| Crystal | Space group | System | Functional | Remark | Result | expt. |
|---|---|---|---|---|---|---|
| ZnSn₄(1 1 0) surface | Ccce | 11.3 Å thick film | WC | doubtful: it includes the strain energy of another functional's geometry | surface formation energy 0.55 J/m² | - |
| SrAgZnSi₂(1 0 0) surface | I4̄m2 | 8.5 Å thick film | HSE | - | density of states within about 0.2 eV of the Fermi energy 0.290 states/eV per atom | - |
| HfVO4 | C2/m | - | r²SCAN+D3(BJ) | doubtful | calculated widest gap in the density of states around EF 1.799 eV | - |
| ScAl₄As₃Se₃ | Pmm2 | - | RS-DDH | - | calculated bandgap 1.73 eV | - |
| Ba₃Ru₄Ga₄ | I4̄3m | - | GGA-PBEsol | - | Hill-averaged shear modulus GH 29.29 GPa; E_VRH 77.92 GPa; stiffness matrix element C11 101.0 GPa; stiffness matrix element C12 64.20 GPa; stiffness matrix element C44 39.97 GPa | - |
| Hf₂NbGe | P4/mmm | neutral Ge_Hf, calculated in a cell of 32 atoms | r²SCAN | - | density of states within about 0.4 eV of the Fermi energy 0.733 states/eV per atom | - |
| Sr₆SeTe₅ | C2/m | I_Te (site 1 of 3), substituted fraction x = 1/15 | HSE | doubtful: it includes the strain energy of another functional's geometry | energy of substitution 1.09 eV | - |
| CoCuAl5 | R3m | - | EAM (force field) | doubtful: it relaxed to a cell whose proportions differ from the given one's by over 8% | stiffness matrix element C44 34.62 GPa; Poisson's ratio (Hill) 0.321; polycrystalline longitudinal sound velocity 5.921 km s⁻¹; polycrystalline transverse sound velocity 3.041 km s⁻¹; Debye temperature derived from elastic moduli 409.8 K | - |
| Ca₃Ag₂Al₇ | R3̄m | - | r²SCAN-L | - | density of states within about 0.4 eV of the Fermi energy 0.386 states/eV per atom | - |
| Sc₄RhPd₃ | P4/mmm | - | mBEEF | doubtful: it includes the strain energy of another functional's geometry | enthalpy of formation -1.04 eV per atom | - |
| germanium ditelluride (GeTe₂) | I4̄ | Al_Ge, substituted fraction x = 1/10 | HSE | - | calculated energy gap between occupied and unoccupied states 0.000 eV | - |
| W₅Mo₃ | P4/mmm | - | WC | doubtful | density of states within about 0.2 eV of the Fermi energy 0.476 states/eV per atom | - |
| Ge₂Si₃C₅ | P1 | In_Ge (next to 1 C), substituted fraction x = 1/8 | r²SCAN | - | a-axis lattice constant 3.051 Å; lattice parameter b 4.516 Å; cell length c 8.629 Å; average distance from the dopant site to its nearest neighbor 2.179 Å; atomic volume change ΔΩ/Ω0 1.109 % | - |
| SrYIr₄ | F4̄3m | Na_Sr, substituted fraction x = 1/4 | GGA-PBEsol | - | energy of substitution 0.95 eV | - |
| YCuP | P6₃/mmc | neutral Cu_P, relative to the pure elements, supercell of 24 atoms | r²SCAN | - | energy of formation 3.54 eV | - |
| rhombohedral Bi | R-3m | Y substituting for Bi, 1 in 32 | HSE | - | energy of substitution -1.03 eV | - |
| CsCdCl₂Br | P4/mmm | - | HISS | - | calculated widest gap in the density of states around EF 3.190 eV; calculated energy gap between occupied and unoccupied states 3.190 eV | - |
| SrCuMnSe₃ | P2₁/m | - | r²SCAN | - | frequency of the lowest Γ-point optical mode (negative values denote imaginary frequencies) 39.54 cm^-1 | - |
| YSc2Pd3 | P4/mmm | (110) surface, 4.7 Å film | r²SCAN | - | mean nearest-neighbor separation 2.668 Å; distance between the top and bottom atomic planes of the slab 2.607 Å; shortest interatomic distance 2.620 Å | - |
| Ge11Si | Pm | neutral Si vacancy, 48-atom cell | GGA-PBEsol | - | calculated energy gap between occupied and unoccupied states 0.000 eV | - |
| HfPdSb(0 1 0) surface | Pnma | 10.9 Å thick film | r²SCAN+SOC | - | density of states within about 0.2 eV of the Fermi energy 0.526 states/eV per atom | - |
| PdAu(1 0 0) surface | Pmma | 4.7 Å thick film | r²SCAN | - | calculated bandgap 0.00 eV | - |
| lead iron tantalate (Pb₂FeTaO₆) | Amm2 | neutral v_O (next to 2 Ta), calculated in a cell of 30 atoms | HSE | not the ground state | calculated widest gap in the density of states around EF 1.213 eV; calculated energy gap between occupied and unoccupied states 1.213 eV; total spin magnetic moment of the cell 13 μ_B; maximum local spin moment 4.061 μ_B | - |
| ε-indium monoselenide | P6̄m2 | 2D slab, 1-layer-thick film | PBEsol+D3 | - | CBM depth below vacuum 4.43 eV | InSe (layered, R3m): electron affinity 4.45 eV (few layers) |
| Be₂SnGeP₄ | I4̄ | - | TASK | - | hole eff. mass (directional harmonic avg.) 0.251 m0 | - |
| TaTi₄C₅ | I4/m | - | r²SCAN | - | density of states within about 0.2 eV of the Fermi energy 0.199 states/eV per atom | - |
| CaZn2GaAl | Imm2 | (100) surface, 12.2 Å film | GGA-PBEsol | - | surface formation energy 1.16 J/m² | - |
| InGa₂Al₄N₇ | R3m | neutral v_Al (site 3 of 4), relative to the pure elements, supercell of 42 atoms | HSE | doubtful: it includes the strain energy of another functional's geometry | energy of formation 9.33 eV | - |
| InGa₂NAs₂ | P1 | - | PET-OMat-S (machine-learned potential) | - | mean atomic volume 20.6 Å³/atom | - |
| SrBiO₃ | C2/c | Pb_Bi (site 2 of 2), substituted fraction x = 1/8 | PET-OMat-S (machine-learned potential) | - | energy of substitution 0.71 eV | - |
| PtTa₂S₄Se₂ | C2/m | 2D slab, 2-layer | r²SCAN+D3(BJ) | - | cleavage energy 0.47 J/m² | - |
| Fr₂ScTlBr₆ | Fm3̄m | - | HISS | - | calculated widest gap in the density of states around EF 5.064 eV; calculated energy gap between occupied and unoccupied states 5.064 eV | - |